Calculated properties

When the potassium tungsten phosphide KW4P5 (space group P6_3/mmc) (spin-unpolarized) is calculated with GGA-PBE, the mean atomic volume is 16.6 Å³ per atom.

We ran r²SCAN on intermetallic Li11Ir7Pt4Ga22 (space group I4/mmm) and found that its mean atomic volume is 13.9 Å³ per atom.

When MgOHI (space group Pnma) is calculated with r²SCAN+rVV10, the mean atomic volume is 17.4 Å³ per atom.

When B2 iron rhodium (space group Pm-3m) is calculated with r²SCAN+rVV10, the mean atomic volume is 13.3 Å³ per atom. Experimentally, it has a volume of 13.41 Å³/atom (diffraction).

We ran r²SCAN+D4 on 1T-zirconium(IV) telluride and found that its mean atomic volume is 31.5 Å³ per atom.

We ran r²SCAN on NaBa4B3N6 (space group Im-3m) and found that its mean atomic volume is 17.7 Å³ per atom. When it is measured, the volume is 17.72 Å³/atom (diffraction).

When LiMgI3 (space group R-3) is calculated with r²SCAN+rVV10, the mean atomic volume is 31.2 Å³ per atom.

When HgFe12O13Cl12 (space group Pm) is calculated with r²SCAN+U+rVV10, the mean atomic volume is 21.6 Å³ per atom.

When intermetallic AcAl2 (space group P4/nmm) is calculated with r²SCAN, the mean atomic volume is 26.6 Å³ per atom.

We ran r²SCAN on LuCuGa3 (space group I-4m2) and found that its mean atomic volume is 17.0 Å³ per atom.

When the calcium cadmium bromide Ca2CdBr6 (space group P-31m) is calculated with vdW-DF3-opt2, the mean atomic volume is 30.7 Å³ per atom.

We ran r²SCAN+rVV10 on intermetallic LaPdBi (space group P-4m2) and found that its mean atomic volume is 27.4 Å³ per atom.

When NaLaS2 (sodium lanthanum disulfide) (space group Cm) is calculated with r²SCAN, the mean atomic volume is 25.4 Å³ per atom.

When the copper gallium sulfide Cu6Ga4S9 (space group P1) is calculated with r²SCAN, the mean atomic volume is 18.1 Å³ per atom.

When AlScCO (space group P3m1) is calculated with r²SCAN+rVV10, the mean atomic volume is 11.6 Å³ per atom. As measured, AlScCO (R-3m) has a volume of 11.55 Å³/atom (293 K, diffraction).

When the cesium lithium oxide CsLi3O2 (space group C2/m) is calculated with r²SCAN, the mean atomic volume is 13.6 Å³ per atom.

We ran r²SCAN on ZrSrGe2O7 (space group C2) and found that its mean atomic volume is 13.9 Å³ per atom.

We ran GGA-PBEsol on the thorium osmium silicide ThOs2Si2 (space group I4/mmm) and found that its mean atomic volume is 17.1 Å³ per atom.

We ran r²SCAN+rVV10 on RbLuSe2 (space group R-3m) and found that its mean atomic volume is 28.9 Å³ per atom. Experiment gives RbLuSe2 (R-3m) a volume of 29.06 Å³/atom (153 K, diffraction).

When Cs3Y2Cu3Br12 (space group P1) is calculated with r²SCAN+rVV10, the mean atomic volume is 33.8 Å³ per atom.

We ran r²SCAN+U on KBaFe2O6 (space group R-3m) and found that its mean atomic volume is 12.7 Å³ per atom.

We ran r²SCAN on the radium lanthanum oxide Ra3La4O9 (space group R3) and found that its mean atomic volume is 20.3 Å³ per atom.

When pyrite-type PtP2 (space group Pa-3) is calculated with HSE06+D3, the mean atomic volume is 14.9 Å³ per atom. Measurements on it find a volume of 15.40 Å³/atom (diffraction).

We ran GGA-PBE on intermetallic BaLaAu (space group Cmcm) and found that its mean atomic volume is 39.6 Å³ per atom.

We ran GGA-PBE on intermetallic Ba2Pt (space group Cmcm) and found that its mean atomic volume is 41.2 Å³ per atom.

When the barium palladium antimonide Ba2PdSb (space group Fm-3m) is calculated with r²SCAN, the mean atomic volume is 33.9 Å³ per atom.

We ran r²SCAN on intermetallic LaIrSn3 (space group P4/nmm) and found that its mean atomic volume is 25.6 Å³ per atom.

When the cesium vanadium tin antimonide CsV3SnSb4 (space group P6/mmm) is calculated with r²SCAN+rVV10, the mean atomic volume is 26.9 Å³ per atom.

We ran r²SCAN+rVV10 on Ba3P2 (tribarium diphosphide) (space group R-3c) and found that its mean atomic volume is 40.8 Å³ per atom.

We ran r²SCAN on the copper gallium chloride CuGaCl4 (space group P222) and found that its mean atomic volume is 42.4 Å³ per atom. Experimentally, CuGaCl4 (P-42c) has a volume of 24.90 Å³/atom (288 K, diffraction).

When the strontium magnesium copper phosphide Sr2Mg2CuP3 (space group P6_3/mmc) is calculated with r²SCAN+rVV10, the mean atomic volume is 22.0 Å³ per atom.

We ran r²SCAN on CsBa2PdH5 (space group I4/mcm) and found that its mean atomic volume is 19.6 Å³ per atom.